Calculated properties

formula, space group, case, functional, remark, result, lab value
W₂MoSe₄Te₂, P3m1, "(0001) in-plane biaxial strain of +1.5%, no out-of-plane cell relaxation", SevenNet-0+D3(BJ) (machine-learned potential), -, "energy relative to the unstrained cell 6.415 meV/atom; mean in-plane stress, positive in tension 3.023 GPa", -
Cs₃AuGe₄, Pmmn, -0.5% uniaxial deformation along [010], DFT-LDA, -, calculated band gap 0.94 eV, -
NbSi2O6, P-31m, -0.75% uniaxial strain along [0001], r2SCAN meta-GGA, -, volume 9.1 Å³/atom, -
UReB3, P63/mmc, -, LDA (VWN), -, density of states within about 0.2 eV of the Fermi level 0.716 states/eV per atom, -
V₃Cr₄, R3̄, pressure: 7.5 GPa, GGA-PBEsol, -, density of states within about 0.4 eV of the Fermi level 0.808 states/eV per atom, -
TaRu, Imma, -, GGA-PBEsol, -, volume 15.6 Å³/atom, TaRu (P4/mmm): volume = 15.79 Å³/atom (diffraction)
Nb₂Mn, P3̄m1, -, PET-OMat-S (machine-learned potential), -, formation energy -0.02 eV/atom, -
Sc4P3S, Cmmm, -, TM, -, density of states within about 0.2 eV of the Fermi level 0.216 states/eV per atom, -
Li₄RhAg₃, R3̄m, -, LAK, doubtful: it includes the strain energy of another functional's geometry, formation energy -0.07 eV/atom, -
SnZrSe2Te2, Cm, -, r2SCAN-L, doubtful: it includes the strain energy of another functional's geometry, formation energy -0.72 eV/atom, -
Pb2Y2ZnW2O12, R-3, +0.5% biaxial strain in the (0001) plane, SevenNet-l3i5 (machine-learned potential), -, volume 13.4 Å³/atom, -
Ta9Cu, Cmmm, at 4.5 GPa, HSE06 hybrid DFT, -, density of states within about 0.2 eV of the Fermi level 0.842 states/eV per atom, -
TiW₃S₆Se₂, R3̄m, -, PET-OMAD-S (machine-learned potential), -, shear modulus (Hill average) 39.49 GPa; Young's modulus (Hill average) 100.6 GPa; elastic constant C11 122.3 GPa; elastic constant C12 50.23 GPa; elastic constant C13 47.37 GPa; elastic constant C33 134.0 GPa, -
SrAgSb, P6̄m2, -, WC, -, density of states within about 0.2 eV of the Fermi level 0.162 states/eV per atom, -
C14 Mo₂Co₃Si, -, -, PET-OMat-S (machine-learned potential), -, bulk modulus 232 GPa, -
HfSn₄Se₇Te₃, P3m1, -, LAK, -, density of states within about 0.4 eV of the Fermi level 0.174 states/eV per atom, -
V₃W₆Mo₂, C2/m, -, GGA-PBEsol, -, density of states within about 0.4 eV of the Fermi level 0.507 states/eV per atom; shear modulus (Hill average) 126.5 GPa; Young's modulus (Hill average) 330.5 GPa; Poisson's ratio (Hill average) 0.306; longitudinal speed of sound in a polycrystal 5.553 km/s; transverse speed of sound in a polycrystal 2.935 km/s, -
OsRhPtNi, Pmmm, same cell size and shape as FeRhPtNi, PBEsol+DMFT, -, calculated band gap 0.00 eV, -
Fe₂PtMnNi₄, P4/mmm, -, GGA-PBEsol, -, elastic constant C11 260.8 GPa; elastic constant C12 170.1 GPa; elastic constant C13 161.6 GPa; elastic constant C33 308.6 GPa; elastic constant C44 137.5 GPa; Poisson's ratio (Hill average) 0.294, -
stannite Ag₂ZnGeS₄, -, -, DFT-LDA, doubtful: it includes the strain energy of another functional's geometry, formation energy -0.41 eV/atom, "Ag2ZnGeS4 (phase not stated): formation enthalpy = -448.9 kJ/mol (298.15 K, from equilibrium with GeS, Ge and ZnS, extrapolated from about 500 K, EMF of galvanic cells)"
VMnCoNi, Pmmm, -, GGA-PBEsol, doubtful, volume 10.8 Å³/atom, -
ordered In₀.₂₅Al₀.₇₅P₀.₇₅Sb₀.₂₅, Pmm2, -, GW (G0W0 from PBE), -, calculated band gap 1.50 eV, -
Mo2RhNi, P4/mmm, -, GGA-PBEsol, -, elastic constant C13 204.9 GPa; elastic constant C33 409.8 GPa; elastic constant C44 178.0 GPa; Poisson's ratio (Hill average) 0.291; longitudinal speed of sound in a polycrystal 6.490 km/s; transverse speed of sound in a polycrystal 3.521 km/s, -
Fe2GaC, P-6m2, -2% biaxial strain in the (10-10) plane, PET-OMat-S (machine-learned potential), doubtful, "energy relative to the unstrained cell 7.642 meV/atom; mean in-plane stress, positive in tension -5.891 GPa", -